r2SCAN+U gives monoclinic MgFe3O2(PO4)2 in P21/c a theoretical E_gap of 1.20 eV.

r2SCAN+rVV10 predicts that tetragonal CsReCl4 in I4/mcm has a theoretical E_gap of 2.33 eV.

DD-r2SCANH with spin-orbit coupling predicts that Ca2PbO4 in Pbam has a theoretical E_gap of 3.58 eV. In experiments on it, the band gap is 2.94 eV (orthorhombic, powder).

r2SCAN predicts that orthorhombic Hf3Os2Ge3 in Cmcm has a theoretical E_gap of 0.00 eV.

r2SCAN+rVV10 gives orthorhombic Tl2NiTe2 in Pbam a theoretical E_gap of 0.00 eV.

HSE06 gives rhombohedral KBi(SO4)2 in R32 a theoretical E_gap of 5.92 eV.

HSE06 predicts that orthorhombic BaGeO2(OH)2 in Fdd2 has a theoretical E_gap of 5.77 eV.

HSE06 gives orthorhombic ZnSiAs2 (zinc silicon arsenide) in Pna21 a theoretical E_gap of 1.69 eV. As measured, ZnSiAs2 (chalcopyrite, I-42d) has a band gap of 1.7 eV (298 K).